First-principles data

With revTPSS, we obtain for Ti3Co4Cu [R-3m] a computed E_gap of 0.00 eV.
With r2SCAN meta-GGA, we obtain for the lanthanum nickel antimonide LaNiSb [P6₃/mmc] a computed E_gap of 0.00 eV.
With HSE06 hybrid DFT, we obtain for gallium telluride [R3m] a computed E_gap of 1.04 eV. In experiments on GaTe (monoclinic layered, C2/m), the band gap is 1.66 eV (photoluminescence).
With DFT (PBEsol), we obtain for the chromium manganese boride CrMnB₂ [Amm2] a computed E_gap of 0.00 eV.
With DD-r²SCANH with spin-orbit coupling, we obtain for Bi2MgTiO6 [P21/c] a computed E_gap of 3.24 eV.
Calculations on ordered MgTe₀.₂₅Se₀.₇₅ [P4̄3m] with an optimally tuned hybrid with spin-orbit coupling yield a computed E_gap of 3.80 eV.
Calculations on S3 Sb4 [Pnma] with HSE06 hybrid DFT yield a computed E_gap of 2.06 eV.
With r2SCAN meta-GGA, we obtain for intermetallic FeZn₂ [Cmcm] a computed E_gap of 0.00 eV.
With HSE06 hybrid DFT, we obtain for strontium gallium tantalate [I4/m] a computed E_gap of 5.70 eV.
Calculations on the zirconium tantalum oxide ZrTa₂O₇ [Pa3̄] with HSE06 hybrid DFT yield a computed E_gap of 5.61 eV.
Calculations on LaB2O4Cl [P-1] with r²SCAN+rVV10 yield a computed E_gap of 5.08 eV.
Calculations on strontium azide [Fddd] with HSE06 hybrid DFT yield a computed E_gap of 5.00 eV.